Formula  Space group  System  Theory  Remark  Result  experiment
C3Y2  C2/m  -  r²SCAN  -  calculated band-gap energy 0.00 eV  C3Y2 (Pu2C3 type, I-43d): band gap = 0 eV (a metal, no gap)
MnTe3Y  Cmcm  -  r2SCAN+rVV10  -  formation enthalpy -1.04 eV per atom  -
I2Sr  Pbca  -  r²SCAN  -  formation enthalpy -1.95 eV per atom  formation enthalpy = -562 kJ/mol (quoted from a thermochemical compilation)
Ba3(AsO4)2  R-3m  -  r2SCANh  -  calculated direct band gap 6.41 eV; volumetric mass density 5.61 g/cm³; energy relative to competing phases -175 meV/atom  density = 5.612 g/cm³ (trigonal)
CoFe5Pt2  R-3m  -  r²SCAN  -  net magnetic moment μ 2.27 μ_B/atom  -
Fe2LaSi2 (001) surface  I4/mmm  NM calculation  GGA-PBEsol  -  surface formation energy 1.59 J m⁻²  -
BaO3V  P6_3/mmc  -  r²SCAN  -  rigidity modulus 73 GPa; Young's modulus (Y) 186 GPa  -
FeO6RhS  P2/c  -  r2SCAN+U+rVV10  -  net magnetic moment μ 0.00 μ_B/atom  -
O7Si2Tl6  P-3  -  HSE  -  calculated band-gap energy 2.18 eV  -
GaSb3SnZn  I4mm  -  r2SCAN+rVV10  -  net magnetic moment μ 0.00 μ_B/atom  -
W3Be4B4  Immm  -  r²SCAN  -  rigidity modulus 163 GPa; Young's modulus (Y) 400 GPa  -
LaCu3Sb2  P4/nmm  -  r2SCAN+rVV10  -  volumetric mass density 7.82 g/cm³; energy relative to competing phases 66 meV/atom; cohesive energy 4.20 eV per atom; N(E_F) 0.35 per eV per atom  -
B2Mg5  P-6m2  -  r²SCAN  -  formation enthalpy -0.06 eV per atom  -
GeNi2O4  Fd-3m  -  r²SCAN  -  bulk modulus B 210 GPa  bulk modulus = 203 GPa
AlMoS4Zn  Imm2  -  r²SCAN  -  rigidity modulus 47 GPa; Young's modulus (Y) 120 GPa  -
IrO5V2  C2/c  -  r2SCAN+U  -  maximum on-site magnetic moment 1.34 μ_B; saturation magnetization 0.43 T; magnitude of the spin polarisation of the Fermi-level density of states 100 %; E(lowest non-FM order) − E(FM) 13 meV per magnetic atom  -
N2TiZn  P3m1  -  r2SCANh  -  calculated direct band gap 2.32 eV; volumetric mass density 5.57 g/cm³; energy relative to competing phases 45 meV/atom  -
B4CrMo  R-3m  -  r²SCAN  -  bulk modulus B 265 GPa  -
U3Si  I4/mmm  -  GGA-PBEsol  -  net magnetic moment μ 0.00 μ_B/atom  -
Fe3GaGe2Sc3  P-62m  -  r²SCAN  -  rigidity modulus 70 GPa; Young's modulus (Y) 172 GPa  -
HNi3Sc  Pm-3m  -  r²SCAN  -  net magnetic moment μ 0.00 μ_B/atom  -
Co3Fe2In  P-3m1  -  r²SCAN  -  volumetric mass density 8.88 g/cm³; energy relative to competing phases 102 meV/atom; cohesive energy 4.37 eV per atom; N(E_F) 0.27 per eV per atom  -
Co2Ge2PdPt  Amm2  -  GGA-PBEsol  -  maximum on-site magnetic moment 1.05 μ_B; saturation magnetization 0.00 T; magnitude of the spin polarisation of the Fermi-level density of states 0.00 %; E(lowest non-FM order) − E(FM) -15 meV per magnetic atom  -
Br2Cl9Sb (1-11) surface  P-1  -  r2SCAN+rVV10  perhaps lowered by a distortion  surface formation energy 0.16 J m⁻²  -